Computed values

1. Rh₂WO₆ (P4₂/mnm, No. 136): r²SCAN+U, of the electrons alone, at long wavelengths birefringence 0.196, refractive index 3.231
2. gallium sesquisulfide (R3̄m, No. 166): HSE06 with spin-orbit coupling where it matters, averaged at 300 K, over all directions ⟨mh*⟩ (HSE06) 0.76 m0
3. WBSe₃ (P3̄m1, No. 164): HSE06+D3 magnetic moment per atom 0.00 Bohr magnetons per atom
4. KBaInMoO₆ (F4̄3m, No. 216): r²SCAN E_f -2.36 eV atom⁻¹
5. Ag₂BeSiS₄ (I4̄, No. 82): r²SCAN compression modulus 74 GPa
6. Rb₃As₉P₂ (Pbcn, No. 60): r²SCAN, of the electrons alone, at long wavelengths refractive index 2.290, birefringence 0.171
7. AgBr (P4/nmm): r²SCAN+rVV10 electron DOS mass 0.23 m0, m*_DOS,h 4.06 m0, minimum interband spacing to the next-higher band over near-edge electron states 1.46 eV, smallest principal value of the conduction-band effective mass tensor 0.22 m0, effective electron mass mn* in the direction of largest mass 0.26 m0, splitting between the spin-up and spin-down conduction band minima 0.00 eV [experiment: AgBr (Fm-3m): electron mass 0.2818 m_e (cyclotron resonance)]
8. Nb₂Ni (I4/mcm, No. 140), (312) facet, no spin: r²SCAN work function Φ 4.18 eV